Task: estimate the rVV10 result for NaNCO [Cmcm].
Answer: volume 14.1 Å³/atom

Task: estimate the PET-MAD-S 1.6 (machine-learned potential) result for Ca4ZnS5 [R-3m].
Answer: volume 21.7 Å³/atom

Task: estimate the HSE06 result for Zr4Pd5In [P4/mmm].
Answer: volume 18.5 Å³/atom

Task: estimate the SCAN+rVV10 result for Mg2Al2Se5 [P-3m1] (2 GPa).
Answer: volume 22.1 Å³/atom

Experimentally, Zr2Ga3 (Fdd2) has a volume of 17.85 Å³/atom (diffraction).
Task: estimate the PET-MAD-S 1.6 (machine-learned potential) result for Zr2Ga3 [Cmcm].
Answer: volume 18.3 Å³/atom

Task: estimate the PBEsol result for OsCoSn4 [I422].
Answer: volume 18.6 Å³/atom

Q: What does B3PW91 give for Pb3S2Te [Immm]?
A: The volume is 29.6 Å³/atom.

Q: What does r2SCAN give for MoRu5Si4 [P4/mmm]?
A: The volume is 12.8 Å³/atom.